## Ta2Rh [I4/mcm]
BLYP results
wavenumber of the lowest-lying optical phonon at the Brillouin zone centre (negative if imaginary): 74.90 cm^-1

## Ti3O4Te2 [P-3m1]
PBE+D3(BJ) results
enthalpy of formation: -1.99 eV atom⁻¹

## MgSiSb2 [I-42d, tetragonal]
PBEsol results
density: 4.095 g/cm3
mean nearest-neighbor separation: 2.642 Å
a: 6.389 Å
cell parameter along the c axis: 11.76 Å
⟨d⟩ from the Sb site to its 2 NNs: 2.585 Å

## Cs2LaTa2O8 [P4/mmm, tetragonal]
r2SCAN results
remark: doubtful: it includes the strain energy of another functional's geometry
enthalpy of formation: -2.80 eV atom⁻¹

## Ge2HfTiO6 [P4/mmm, tetragonal]
PBE results
remark: doubtful
harmonic average of the effective mass of holes over crystal directions: 1.637 m₀

## Au3Ag2In2Sn3 [Pm, monoclinic], at 3 GPa
WC results
DOS within ~0.2 eV of EF: 0.371 states/eV per atom

## Mo2Ga [P63/mmc, hexagonal]
PET-MAD-S 1.6 (machine-learned potential) results
bulk modulus K: 194 GPa

## zinc-blende gallium arsenide
CHGNet 0.3.0+D3(BJ) (machine-learned potential) results
volume per atom: 22.4 A^3/atom
expt.: volume 22.59 Å³/atom (diffraction)